DFT results

compound; space group; case; method; remark; result; lab value
CrHfCN; P4/mmm, tetragonal; -; MACE-MPA-0 (machine-learned potential); -; "second-order elastic constant C44 123.1 GPa; VRH Poisson's ratio 0.233; polycrystalline longitudinal sound velocity 6.635 km/s; shear sound speed (polycrystalline) 3.917 km/s; Debye temperature derived from elastic moduli 592.9 K"; -
GdScFe4; F-43m, cubic; -; MACE-MPA-0 (machine-learned potential); not the ground state; "Hill shear modulus 42.76 GPa; VRH-averaged elastic modulus E 113.1 GPa; second-order elastic constant C11 156.8 GPa; second-order elastic constant C12 81.04 GPa; second-order elastic constant C44 46.35 GPa"; -
PtNiCu2; Pmm2; -; DFT-PBEsol; -; "density of states within about 0.2 eV of the Fermi energy 1.019 states/eV per atom; Fermi-surface average of v_F 2.683 10⁵ m/s; largest single-site spin moment (m_max) 0.252 μB"; -
copper chromium disulfide; P-3m1, trigonal; -; PET-OMat-S (machine-learned potential); -; "second-order elastic constant C11 151.0 GPa; second-order elastic constant C12 57.68 GPa; second-order elastic constant C13 64.96 GPa; second-order elastic constant C33 172.5 GPa; second-order elastic constant C44 2.15 GPa"; -
B2 iron rhodium; -; -; DFT (LDA); -; "density of states within about 0.2 eV of the Fermi energy 1.093 states/eV per atom; Fermi-surface average of v_F 2.853 10⁵ m/s; spin polarization ratio near the Fermi energy -72.82 %; largest single-site spin moment (m_max) 3.165 μB"; ordered moment 3 μB (CsCl structure, for Fe, neutron scattering)
Pb4Sn2P2O13; Imm2, orthorhombic; -; DFT-PBEsol; -; effective mass of electrons 0.23 m0; -
PtAg3; Pnnm, orthorhombic; -; EAM (force field); -; bulk elastic modulus 137 GPa; -
PtPdSi2; Pmn21, orthorhombic; +0.8% uniaxial deformation along [100]; PET-MAD-S 1.6 (machine-learned potential); -; "strain energy E_s 0.342 meV/atom; uniaxial normal stress (compression negative) 0.921 GPa"; -
ordered K0.5Rb0.5Au; Fm-3m, cubic; -2.4% (001) biaxial strain; DFT (r2SCAN); -; atomic volume 31.6 Å³ per atom; -
TaVO5; Pm, monoclinic; -; GW (G₀W₀@PBE); -; calculated minimum direct band gap 2.606 eV; -
zinc silicon nitride; R3m, rhombohedral; -; PBEsol+D3(BJ); doubtful: it includes the strain energy of another functional's geometry; E_form -0.87 eV per atom; -
Mo2Se2TeS; -; sheet; CHGNet 0.3.0 (machine-learned potential); -; softest optical mode frequency at q = 0 (negative if unstable) 50.99 cm-1; -